Computed values

formula & symmetry & case & theory & remark & result & measured \\
\hline
Sb3AsS6 & P21/m & substitutional bromine on the sulfur site (site 3 of 6), 1 in every 24 substituted & r2SCAN+D3(BJ)-ATM & - & theoretical widest gap in the density of states around E_F 0.542 eV; theoretical highest occupied to lowest unoccupied eigenvalue gap 0.000 eV & - \\
epsilon-oxovanadium(V) phosphate & Cc & substitutional germanium on the phosphorus site, 1 in every 4 substituted & HSE06 hybrid DFT & - & theoretical widest gap in the density of states around E_F 2.367 eV; theoretical highest occupied to lowest unoccupied eigenvalue gap 0.938 eV; total spin magnetic moment of the cell 1 Bohr magnetons; max. atomic spin moment m_s 0.386 Bohr magnetons & - \\
Ca2In4O7N & P1 & far pair & HSE06 hybrid DFT & doubtful & theoretical widest gap in the density of states around E_F 1.632 eV & - \\
In4Ga2P5As & Pm & neutral gallium-on-indium antisite defect (site 2 of 4), 24-atom host supercell & DSH & - & theoretical widest gap in the density of states around E_F 1.379 eV; theoretical highest occupied to lowest unoccupied eigenvalue gap 1.379 eV & - \\
ScBi3S6 & R-3 & substitutional iodine on the sulfur site (site 1 of 2), I doping level: 4.17% & HSE06 hybrid DFT & - & theoretical widest gap in the density of states around E_F 1.935 eV; theoretical highest occupied to lowest unoccupied eigenvalue gap 0.000 eV & - \\
Ga3Al3P4As2 & Cm & neutral Al vacancy (next to 3 As and 1 P), 36-atom cell & HSE06 hybrid DFT & doubtful: a missing or small moment may come from starting with too little spin, or none & theoretical widest gap in the density of states around E_F 1.601 eV; theoretical highest occupied to lowest unoccupied eigenvalue gap 0.000 eV & - \\
CuSiO3 (copper(II) metasilicate) & Pmma & substitutional scandium on the copper site, Sc doping level: 25% & r2SCAN+rVV10 & not the ground state; doubtful: the moment doesn't fit the electron count, so bands are partly filled on this k-mesh & theoretical widest gap in the density of states around E_F 1.354 eV; theoretical highest occupied to lowest unoccupied eigenvalue gap 0.000 eV & undoped CuSiO3 (dehydrated dioptase, R-3): band gap = 3.52 eV (powder, 300 K, UV-VIS reflectance) \\
trigonal elemental selenium & P3121 & substitutional copper dopant, Cu doping level: 5.56% & HSE06 hybrid DFT & - & theoretical widest gap in the density of states around E_F 0.493 eV; theoretical highest occupied to lowest unoccupied eigenvalue gap 0.000 eV & undoped Se (P3121): band gap = 1.8 eV (0 K) \\
SrCu2GeS4 & P3221 & neutral H interstitial, 24-atom cell & DFT (PBEsol) & - & theoretical widest gap in the density of states around E_F 1.329 eV; theoretical highest occupied to lowest unoccupied eigenvalue gap 0.000 eV & undoped SrCu2GeS4 (trigonal): band gap = 2.8 eV \\
ordered AlTeCl0.5I0.5 & Cm & neutral tellurium monovacancy (site 2 of 2), 36-atom host supercell & HSE06+D3(BJ) & - & theoretical widest gap in the density of states around E_F 2.050 eV; theoretical highest occupied to lowest unoccupied eigenvalue gap 2.050 eV & - \\
SbBrCl3 & P1 & substitutional iodine on the bromine site (site 1 of 2), 1 in every 6 substituted & HSE06+D3(BJ) & doubtful & theoretical widest gap in the density of states around E_F 1.974 eV & - \\
AgInGeS4 & I-4 & substitutional lead on the indium site, 1 in every 5 substituted & DFT-LDA & - & theoretical widest gap in the density of states around E_F 0.684 eV; theoretical highest occupied to lowest unoccupied eigenvalue gap 0.000 eV & - \\
rock-salt MgSe & Fm-3m & - & vdW-DF3-opt2 & - & theoretical widest gap in the density of states around E_F 1.815 eV; theoretical highest occupied to lowest unoccupied eigenvalue gap 1.815 eV & MgSe (zinc blende, F-43m): band gap = 4.05 eV (300 K) \\
Ba2Nb2O7 & Cmc21 & substitutional tin on the niobium site (6-fold site), 1 in every 8 substituted & HSE06 hybrid DFT & - & theoretical widest gap in the density of states around E_F 1.871 eV; theoretical highest occupied to lowest unoccupied eigenvalue gap 1.871 eV; total spin magnetic moment of the cell 1 Bohr magnetons; max. atomic spin moment m_s 0.552 Bohr magnetons & - \\
Sr2SnO2S2 & C2/m & Se substituting for S, 1 in 8 & DD-r2SCANH & - & theoretical widest gap in the density of states around E_F 4.109 eV; theoretical highest occupied to lowest unoccupied eigenvalue gap 4.109 eV & - \\
ordered In0.75Al0.25Sb & R3m & substitutional phosphorus on the antimony site (site 4 of 4), 1 in every 16 substituted & DD-r2SCANH & - & theoretical widest gap in the density of states around E_F 0.569 eV; theoretical highest occupied to lowest unoccupied eigenvalue gap 0.569 eV & - \\
CrZnSF5 & P1 & Ga substituting for Zn (4-fold site), 1 in 4 & HSE06 hybrid DFT & - & theoretical widest gap in the density of states around E_F 2.226 eV; theoretical highest occupied to lowest unoccupied eigenvalue gap 2.226 eV; total spin magnetic moment of the cell 11 Bohr magnetons; max. atomic spin moment m_s 2.572 Bohr magnetons & - \\
RbAg2PS2Se2 & C2 & - & DD-r2SCANH & - & theoretical widest gap in the density of states around E_F 2.281 eV; theoretical highest occupied to lowest unoccupied eigenvalue gap 2.281 eV & - \\
SrClBr & P4/nmm & neutral Br-on-Cl antisite, 24-atom cell & r2SCAN meta-GGA & - & theoretical widest gap in the density of states around E_F 4.925 eV; theoretical highest occupied to lowest unoccupied eigenvalue gap 4.925 eV & - \\
Pb3Sn3Se2Te4 & Cm & substitutional indium on the lead site (site 1 of 3), 1 in every 9 substituted & r2SCAN meta-GGA & - & theoretical widest gap in the density of states around E_F 0.373 eV; theoretical highest occupied to lowest unoccupied eigenvalue gap 0.000 eV & - \\
Zn2Si3O8 & C2/m & substitutional cadmium on the zinc site, 1 in every 6 substituted & AM05 & - & theoretical widest gap in the density of states around E_F 3.090 eV; theoretical highest occupied to lowest unoccupied eigenvalue gap 3.090 eV & - \\
Ba3Cr2S6 & R-3c & substitutional nitrogen on the sulfur site, 1 in every 24 substituted & r2SCAN meta-GGA & not the ground state & theoretical widest gap in the density of states around E_F 0.697 eV; theoretical highest occupied to lowest unoccupied eigenvalue gap 0.697 eV & - \\
LiAgAl2Se4 & I-4 & - & r2SCAN+D4 & - & theoretical widest gap in the density of states around E_F 2.666 eV; theoretical highest occupied to lowest unoccupied eigenvalue gap 2.666 eV & - \\
Ca2Al2O5 & Ima2 & Pd substituting for Ca, 1 in 8 & TASK & doubtful & theoretical widest gap in the density of states around E_F 3.298 eV & - \\